Computed values

Zr8AgAuGa2 [#89] by MACE-MPA-0 (machine-learned potential) => shear modulus (Hill average) 27.31 GPa, Young's modulus (Hill average) 74.63 GPa, highest zone-centre vibration of the computed cell 156.6 cm⁻¹, energy of mixing from Zr4AgGa and Zr4AuGa in the I422 structure 0.225 meV/atom, Poisson's ratio (Hill average) 0.366, longitudinal speed of sound in a polycrystal 4.099 km/s
MgRhCu2 [#123] by TM => formation energy -0.1 eV/atom
ordered BaSe0.25Te0.75 [#47], -0.8% biaxial strain in the (001) plane by DFT-r2SCAN => lattice constant a 4.873 Å, lattice constant b 6.919 Å, lattice constant c 9.917 Å, density 5.021 g/cm³, mean distance to the nearest neighbour 3.433 Å, shortest distance from Te to its first shell of neighbours 3.460 Å
In5AlP4As2 [#156] by PET-OMat-S (machine-learned potential) => bulk modulus 57 GPa
magnesium orthostannate [#164] by DD-r2SCANH => calculated band gap 5.2 eV
MgInGa4S8 [F-43m], -1% uniaxial strain along [111] by DFT-HSE06 => calculated band gap 0.0 eV
SnGe4C [#119] by DFT-r2SCAN => volume 21 Å³/atom
black phosphorus [#64] by r2SCAN+D3(BJ) => volume 19 Å³/atom [measured: volume = 19.03 Å³/atom (293 K, diffraction)]
Cd2ThS4 [Cmmm], on the lattice of Ca2ThS4 by DFT-r2SCAN => lowest optical phonon at the zone centre (negative if imaginary) -115.3 cm⁻¹
Pb3SSe2 [#15] by DFT-r2SCAN => lattice constant a 7.481 Å, lattice constant b 12.97 Å, lattice constant c 7.484 Å, density 7.872 g/cm³, mean distance to the nearest neighbour 3.018 Å, β of the conventional cell 109.5 °
ordered In0.5Al0.5O [#33] by DFT-HSE06 (remark: without LO-TO splitting) => highest zone-center phonon 925 cm-1
magnesium boron nitride [#123] by mBJ => electron effective mass 0.38 m_e
BeZnTe2 [#156], -2.25% biaxial strain in the (0001) plane, other dimensions held by DFT-HSE06 => calculated band gap 2.4 eV
HfTiNbN3 [#107] by sX-LDA => calculated band gap 0.0 eV
Bi5SbWO12 [#1], +4.5% biaxial strain in the (010) plane by DFT-r2SCAN => calculated smallest direct gap 2.853 eV
In4NAs2Sb [#82] by HSEsol+SOC (remark: doubtful: the gap is so narrow that the bands may be crossed or inverted) => calculated band gap 0.1 eV